DFT results

formula	symmetry	case	theory	remark	highest-frequency Γ mode without LO–TO splitting [cm⁻¹]	expt.
tetragonal MgScTi$_{2}$N	P4/mmm	-	PET-MAD-S 1.6 (machine-learned potential)	without LO-TO splitting	560	-
NaHClBr	Cm	-	r2SCAN+D3(BJ)	without LO-TO splitting	1249	-
tetragonal LaAsTe	P4/nmm	-	r2SCAN	without LO-TO splitting	161	-
monoclinic Ca$_{2}$N$_{2}$S	C2/c	uniaxial [010] strain of +1.6%, laterally clamped	r2SCAN	without LO-TO splitting	1579	-
tetragonal SrIrNiB$_{2}$	I-4m2	-	PBEsol	without LO-TO splitting	600	-
trigonal Sr$_{2}$SiN$_{2}$F$_{2}$	P-3m1	-	r2SCAN	without LO-TO splitting	1302	-
Ag1 Cl6 Ir1 K2	P$\bar{3}$m1	+1% uniaxial strain along [1-100]	HSE06	without LO-TO splitting	322	-
SnPt2S6	C2/m	-	r2SCAN+D3(BJ)	without LO-TO splitting	357	-
A15 V$_{3}$Sn	Pm-3n	+0.5% equibiaxial strain in (001)	r2SCAN	without LO-TO splitting	264	-
monoclinic In$_{2}$Ga$_{2}$SSe$_{3}$	Pm	-2% equibiaxial strain in (001)	PET-OMat-S+D3(BJ) (machine-learned potential)	without LO-TO splitting	299	-
MgPb2Sn2Te5	Imm2	-	r2SCAN	without LO-TO splitting	180	-
rhombohedral In$_{5}$P$_{3}$AsSb	R3m	-	r2SCAN	without LO-TO splitting	322	-
black orthorhombic cesium lead iodide	-	-	HSE06	without LO-TO splitting	115	-
V6CN5	P-3m1	-	PET-OMat-S (machine-learned potential)	without LO-TO splitting	695	-
hexagonal boron tribromide	P6$_{3}$/m	at a pressure of 4 GPa	r2SCAN+D3(BJ)	without LO-TO splitting	807	-
monoclinic RbNaZnO$_{2}$	C2/c	-	r2SCAN	without LO-TO splitting	530	-
K2LiP	R3m	-	PET-MAD-S 1.6 (machine-learned potential)	doubtful: it relaxed to a cell whose proportions differ from the given one's by over 8%; without LO-TO splitting	308	-
RbAuC2	P4/mmm	-1.5% uniaxial strain along [001]	r2SCAN	without LO-TO splitting	2077	unstrained RbAuC2 (P4/mmm): highest zone-centre phonon = 1991 cm⁻¹ (powder, Raman)
D022 VPt$_{3}$	I4/mmm	+3% equibiaxial strain in (100)	HSE06	without LO-TO splitting	201	-
L12-ordered Ni$_{3}$Co	-	(001) plane strained biaxially by +2.4%, remaining dimensions unchanged	r2SCAN	doubtful: the cells may be in different spin or electronic states, so their differences needn't come from the stated change; without LO-TO splitting	276	-
tetragonal InGaB$_{2}$N$_{4}$	I-42m	-	r2SCAN	without LO-TO splitting	908	-
fluorite-type PtGa2	Fm-3m	-	HSE06	without LO-TO splitting	168	-
Ti4PtAg	P4/mmm	-	PET-OMat-S (machine-learned potential)	without LO-TO splitting	299	-
Bi2Pt	Fm-3m	-	PET-OMAD-S (machine-learned potential)	without LO-TO splitting	97	-
orthorhombic BAlAs$_{2}$	Pmm2	(001) plane strained biaxially by +3%, remaining dimensions unchanged	PET-OMat-S+D3(BJ) (machine-learned potential)	without LO-TO splitting	595	-
rhombohedral Rb$_{3}$WO$_{3}$F$_{3}$	R3	-	optB88-vdW	without LO-TO splitting	890	-
InGa4P2As3	R3m	+1.2% biaxial strain in the (0001) plane	PBEsol	without LO-TO splitting	362	-
tetragonal Eu1 I1 O4 Sb2	P4/mmm	-	HSE06	without LO-TO splitting	547	-
NiAs-type SnCu	-	-	PET-OMat-S (machine-learned potential)	without LO-TO splitting	206	-
tetragonal Mn$_{3}$AsTe$_{4}$	I-42m	-	PBEsol	not the ground state; without LO-TO splitting	192	-
tetragonal GaAl$_{2}$N$_{3}$	I4/mmm	-	PBEsol	without LO-TO splitting	709	-
SC16 gallium arsenide	-	uniaxial [001] strain of +3%	LDA	without LO-TO splitting	250	unstrained GaAs (F-43m): highest zone-centre phonon = 267.5 cm⁻¹ (zone-centre TO phonon)